Calculated properties

- monoclinic CaGeAs2O8 [C2/m]: PBEsol average volume per atom 13 Å³/atom
- tetragonal indium nitride [P42/mnm], -1% (001) biaxial strain: PBEsol average volume per atom 16 Å³/atom [experimental value: unstrained InN (P63mc): volume = 15.39 Å³/atom (diffraction)]
- rhombohedral V6C3B [R3]: PBEsol average volume per atom 10 Å³/atom
- orthorhombic Pd6CoAl2 [Fmmm]: OFR2 (remark: doubtful: it includes the strain energy of another functional's geometry) ΔH_f -0.5 eV/atom
- monoclinic SnIBr2 [C2/m], -3% (001) biaxial strain: HSE06+D3 calculated band gap 2.9 eV
- Al4GaP3As2 [Cm]: PET-MAD-S 1.6 (machine-learned potential) (remark: without LO-TO splitting) highest phonon wavenumber at q = 0 (without LO–TO splitting) 435 cm-1
- cubic V3GaC [Pm-3m]: TPSS DOS within ~0.2 eV of E_F 1.048 states/eV per atom, spin polarization around the Fermi energy 7.71 %, max. atomic spin moment m_s 0.493 μB
- rhombohedral As2SeTe2 [R-3m], lattice parameters set to Sc2SeTe2 values: HSE06 calculated direct band gap 0.902 eV
- rhombohedral HgAlSbSe [R3m]: HSE06 ΔH_f -0.4 eV/atom
- orthorhombic ZrCoSi [Pnma]: AM05 average volume per atom 14 Å³/atom
- Fe4CoIn2 [R-3m]: r2SCAN DOS within ~0.2 eV of E_F 0.577 states/eV per atom, spin polarization around the Fermi energy -40.38 %, max. atomic spin moment m_s 2.749 μB
- tetragonal YGaSnSi [P4/mmm], +1% (110) biaxial strain: r2SCAN strain energy 1.761 meV/atom, half-trace of the in-plane stress tensor (compression negative) 1.285 GPa
- Mn4Pd8MgInBi2 [C2/m]: r2SCAN net magnetic moment μ 1.1 μB per atom
- rhombohedral Hf3MoSe6 [R-3]: PBEsol net magnetic moment μ 0.0 μB per atom
- tetragonal Ti5CuNi2 [P4/mmm]: MACE-MPA-0 (machine-learned potential) bulk modulus 127 GPa
- tetragonal InTaNi2 [P4/mmm]: r2SCAN bulk modulus 156 GPa
- trigonal WHf2S4Se2 [P3m1]: r2SCAN DOS within ~0.2 eV of E_F 0.205 states/eV per atom
- AuBiAs [P213]: HSE06 lowest q = 0 optical phonon frequency ν_opt (minus sign if imaginary) 39.53 cm-1
- tetragonal Nb2Co2SiGe [P-4m2], uniaxial strain ∥ [001]: +2.4%, transverse dimensions constant: r2SCAN (remark: doubtful) hole effective mass (harmonic mean over directions) 0.583 m_e
- trigonal LaNiO6Br [P312], parallel spin configuration: revPBE0 net magnetic moment μ 0.2 μB per atom
- zircon-type scandium phosphate, uniaxial strain ∥ [100]: +0.8%: MACE-MPA-0 (machine-learned potential) average volume per atom 11 Å³/atom [experimental value: unstrained ScPO4 (I41/amd): volume = 10.43 Å³/atom (diffraction)]
- trigonal BaMgAg2As2O8 [P-3]: HSE06 crystal density 5.663 g/cm³, average nearest-neighbor distance 1.901 Å, a 5.483 Å, lattice constant c 7.380 Å, average distance from the As site to its 4 nearest neighbors 1.696 Å
- CdTiN2 [P3m1]: r2SCAN calculated band gap 1.0 eV
- tetragonal ScRuC2 [P4/nmm]: r2SCAN bulk modulus 208 GPa